At the MACE-MPA-0 (machine-learned potential) level, LiAlSn2O6 (lithium aluminum tin oxide) [R3] shows a V/N of 10.9 A^3/atom.
As measured, HgBr (I4/mmm) has a volume of 30.00 Å³/atom (diffraction). According to r2SCAN+D3(BJ), HgBr (mercury bromide) [I4/mmm] has a V/N of 30.4 A^3/atom.
According to LDA, LaZrBr2 (lanthanum zirconium bromide) [R3m] has a V/N of 27.9 A^3/atom.
At the MACE-MPA-0 (machine-learned potential) level, Na3AgO (sodium silver oxide) [Pm-3m] shows a V/N of 20.9 A^3/atom.